Computed values

formula	space group	system	method	remark	cell volume per atom [A^3/atom]	measured
tetragonal Zn4Pt5Mn	P4/mmm, tetragonal	-	MACE-MPA-0 (machine-learned potential)	-	14.6	-
monoclinic HgAg2SiSe2Te2	Pm, monoclinic	-1.2% uniaxial strain parallel to [001]	MACE-MPA-0 (machine-learned potential)	-	29.6	-
CoPt5	Cmmm	-	EAM (force field)	-	14.3	-
orthorhombic GeBi2S2Te2	Pmm2, orthorhombic	at 0.5 GPa	hybrid DFT (HSE06)	-	30.3	-
rhombohedral GaNi2PtSc4	R-3m, rhombohedral	-	MACE-MPA-0 (machine-learned potential)	-	17.2	-
orthorhombic SnZnCu2S4	Fmm2, orthorhombic	-	PET-MAD-S 1.6 (machine-learned potential)	-	19.9	SnZnCu2S4 (I-4): volume = 20.02 Å³/atom (293 K, diffraction)
SbSe2	C2/m	+2% biaxial strain in the (001) plane	rev-vdW-DF2	-	29.3	-
Ag2HgSiSe4	I-42m	-	vdW-DF-cx	-	25.5	-
trigonal Al3GaPAs3	P3m1, trigonal	-	DFT (PBEsol)	-	22.2	-
trigonal W3NbS3Se5	P3m1, trigonal	-	GFN1-xTB (tight binding)	-	17.8	-
tetragonal Ga3Fe	P4_2/mnm, tetragonal	-	PET-OMat-S (machine-learned potential)	-	16.1	volume = 16.12 Å³/atom (diffraction)
NbPtS2Se2	Pm	at 1 GPa	rev-vdW-DF2	-	19.8	-
orthorhombic Au3AgNb6	Amm2, orthorhombic	-	HSEsol+SOC	-	17.1	-
cubic Cu3Cr	Pm-3m, cubic	-	WC	not the ground state	12.3	-
trigonal Sn2Al3Ca3SbO14	P321, trigonal	-	DFT (PBEsol)	-	12.8	-
tetragonal Ni2MnMo	I4/mmm, tetragonal	-	r2SCAN+rVV10	doubtful	12.0	-
rhombohedral Gd3CdO	R-3m, rhombohedral	-2% uniaxial strain parallel to [0001]	DFT (PBEsol)	-	21.5	-
Al3PAsSb	P3m1	-	DFT (r2SCAN)	-	24.1	-
Ga2Al2Se3S	P3m1	at 3 GPa	PET-OMAD-S+D3(BJ) (machine-learned potential)	-	21.0	-
tetragonal MnCa2O3Br	P4/nmm, tetragonal	-	r2SCAN+D3(BJ)	not the ground state	15.2	-
LaIrPd	Imma	+4.5% biaxial strain in the (001) plane	DFT (PBEsol)	-	19.3	-
CoNiP	P4/nmm	+3% biaxial strain in the (100) plane	WC	-	10.9	-
rhombohedral TaBiBa2O6	-	at 6 GPa	PET-OMat-S (machine-learned potential)	-	15.5	-
CrB-type ScSi	Cmcm	+1% biaxial strain in the (100) plane	DFT (r2SCAN)	-	18.4	-
monoclinic Al2Ag3Co2	C2/m, monoclinic	-	DFT (r2SCAN)	-	14.3	-
trigonal Sn3Pb3S4Se2	P3m1, trigonal	-2% uniaxial strain parallel to [11-20]	hybrid DFT (HSE06)	doubtful: the cells may differ in a second way, such as a distortion that only some of them made, so their differences needn't come from the stated change	26.7	-
orthorhombic SnGaZnSb3	Imm2, orthorhombic	-	BEEF-vdW	-	32.7	-
Co7Ag	P-6m2	+2.4% uniaxial strain along [11-20]	DFT (PBEsol)	-	11.2	-
orthorhombic CdCu2SiS4	Pmn2_1, orthorhombic	(010) in-plane biaxial strain of +0.75%	hybrid DFT (HSE06)	-	19.6	unstrained CdCu2SiS4 (Pmn21): volume = 19.24 Å³/atom (diffraction)
orthorhombic Ni2MgO3	Cmmm, orthorhombic	-	DFT (PBEsol)	-	9.7	-
tetragonal W3V5	P4/mmm, tetragonal	-	DFT (r2SCAN)	-	14.2	-
cubic Sc6Mg2O	Fm-3m, cubic	at 1.5 GPa	PET-OMAD-S (machine-learned potential)	-	19.7	-